Simulation summary

[r²SCAN] Sc2Co3Al (space group R-3m): volume = 14.0 A^3/atom
[r²SCAN] CoNiCu4 (space group P4/mmm) (remark: without LO-TO splitting): ω_max(Γ) = 275 1/cm
[HSE] RuCuBi2O6 (space group R3), at 4 GPa (remark: not the ground state): maximum spin magnetic moment on a single atom = 1.656 μB
[GGA-PBEsol] Cs4Sn3PbSb4 (space group P3m1, trigonal), -1.6% (10-10) biaxial strain: energy relative to the unstrained structure = 2.214 meV atom⁻¹, average in-plane stress (tensile positive) = -0.552 GPa
[GAM] Li2CdTi6C3 (space group Cm, monoclinic): magnetic moment = 0.04 μ_B/atom
[PET-OMat-S (machine-learned potential)] AgZn2BO4 (space group I-42m, tetragonal) (remark: without LO-TO splitting): ω_max(Γ) = 835 1/cm
[rVV10] MoGaOI4 (space group C2): average distance from the I site to the atoms in its nearest-neighbour shell = 2.792 Å
[HSE12s] InPO4 (space group C2221, orthorhombic): calculated energy band gap = 5.37 eV [experiment: InPO4 (orthorhombic, Cmcm): band gap = 4.5 eV]
[GGA-PBEsol] Ca2AuGa3 (space group Cm, monoclinic), -2.4% uniaxial deformation along [001], cell otherwise fixed: lowest optical phonon frequency at Γ (imaginary shown as negative) = 77.94 1/cm
[r²SCAN] Hf2Mo3Cr (space group R-3m, rhombohedral): volume = 17.1 A^3/atom
[LAK] CsLiCdS2 (space group I-4m2, tetragonal): volume = 26.7 A^3/atom
[r²SCAN] Ti3PtCo2 (space group P4/mmm, tetragonal): density of states within about 0.2 eV of the Fermi energy = 0.797 states/eV per atom, spin polarization ratio near the Fermi energy = 39.44 %, maximum spin magnetic moment on a single atom = 1.312 μB
[r²SCAN] PtRh3 (space group Cmmm, orthorhombic): volume = 14.1 A^3/atom
[r²SCAN] CuAgZnGeS4 (space group I-4, tetragonal): directionally averaged hole effective mass (harmonic mean) = 0.380 m_e, ω_max(Γ) of the simulation cell = 365.8 1/cm, alloy formation enthalpy from the I-42m parent compounds Cu2ZnGeS4 and Ag2ZnGeS4 = 11.92 meV atom⁻¹
[GGA-PBEsol] Cs2CoCl5F (space group I4mm): K_0 = 11 GPa
[SevenNet-0 (machine-learned potential)] Nb2VCu (space group Ama2, orthorhombic) (remark: without LO-TO splitting): ω_max(Γ) = 226 1/cm
[r²SCAN] CuAgAl2O4 (space group P-6m2), 1 + 1 superlattice: crystal density = 5.746 g cm⁻³, nearest-neighbor distance averaged over all atoms = 1.918 Å, cell parameter a = 2.863 Å, cell length c = 11.78 Å, average bond length from Ag to its 2 closest atoms = 2.111 Å, average bond length from Cu to its 2 closest atoms = 1.865 Å
[HSE] ordered Al0.5In0.5Te0.5S2.5 (space group P1, triclinic), using the InGaTeS5 cell parameters: calculated energy band gap = 3.06 eV
[PET-OMat-S (machine-learned potential)] ZrRuAl2 (space group Cmcm, orthorhombic): enthalpy of formation = -0.55 eV/atom
[GFN1-xTB (tight binding)] β-Si3N4 (space group P63/m), -0.75% uniaxial strain along [11-20]: volume = 11.3 A^3/atom [experiment: unstrained Si3N4 (P63/m): volume = 10.39 Å³/atom (150 K, diffraction)]
[SCAN0] Sb3AlAs4 (space group P3m1, trigonal) (remark: doubtful: it relaxed to a cell whose proportions differ from the given one's by over 8%): volume = 33.4 A^3/atom
[vdW-DF2] CuSbS (space group C2/m, monoclinic), P = 3 GPa: volume = 22.9 A^3/atom
[HSE] HfTaW4 (space group Cmmm, orthorhombic), using the TiTaW4 cell parameters: density of states within about 0.2 eV of the Fermi energy = 0.485 states/eV per atom
[GGA-PBEsol] CdBr3 (space group C2, monoclinic): volume = 36.1 A^3/atom